Calculated properties

PBE predicts that B2 PtAl (Pm-3m) (-0.75% biaxial strain in the (001) plane) (remark: without LO-TO splitting) has a highest optical phonon frequency at Γ of 214 cm⁻¹.
PET-MAD-S 1.6 (machine-learned potential) gives SrAuSi₃ (strontium gold silicide) (I4mm, #107) (remark: without LO-TO splitting) a highest optical phonon frequency at Γ of 359 cm⁻¹.
PET-OMAD-S (machine-learned potential) predicts that BiSbTe₃ (Immm, #71) (remark: without LO-TO splitting) has a highest optical phonon frequency at Γ of 144 cm⁻¹. Experimentally, BiSbTe3 (alloy, R-3m) has a highest zone-centre phonon of 155.5 cm⁻¹ (Raman).
LDA predicts that AgCuO (Cmme) (+3.6% uniaxial strain along [001]) (remark: doubtful: it relaxed to a cell whose proportions differ from the given one's by over 8%; without LO-TO splitting) has a highest optical phonon frequency at Γ of 696 cm⁻¹.
PET-OMAD-S (machine-learned potential) gives In₄B₂P₅As (Pm, #6) (remark: without LO-TO splitting) a highest optical phonon frequency at Γ of 653 cm⁻¹.
GFN1-xTB (tight binding) predicts that a 2D sheet of C (uniaxial ΔL/L0 = +4% along the in-plane direction orthogonal to a shortest lattice vector) (remark: without LO-TO splitting) has a highest optical phonon frequency at Γ of 1453 cm⁻¹.
MACE-MPA-0 (machine-learned potential) predicts that Pb₆SSe₄Te (P6̄m2, #187) (remark: without LO-TO splitting) has a highest optical phonon frequency at Γ of 189 cm⁻¹.
MACE-MPA-0 (machine-learned potential) predicts that Pb₂ZrHfO₆ (lead zirconium hafnium oxide) (P4mm, #99) (remark: without LO-TO splitting) has a highest optical phonon frequency at Γ of 726 cm⁻¹.
MACE-MPA-0 (machine-learned potential) gives Lu₂RuCoC₂ (lutetium ruthenium cobalt carbide) (Pmmm, #47) (remark: without LO-TO splitting) a highest optical phonon frequency at Γ of 857 cm⁻¹.
PET-OMAD-S (machine-learned potential) gives GeSi5 (P3m1) (at 1 GPa) (remark: without LO-TO splitting) a highest optical phonon frequency at Γ of 501 cm⁻¹.
PBEsol+D3(BJ) predicts that InGaAsSb (Pmm2) (+1.5% biaxial strain in the (001) plane) (remark: without LO-TO splitting) has a highest optical phonon frequency at Γ of 224 cm⁻¹.
PBEsol predicts that a 2D sheet of AlN (aluminum nitride) (remark: without LO-TO splitting) has a highest optical phonon frequency at Γ of 871 cm⁻¹.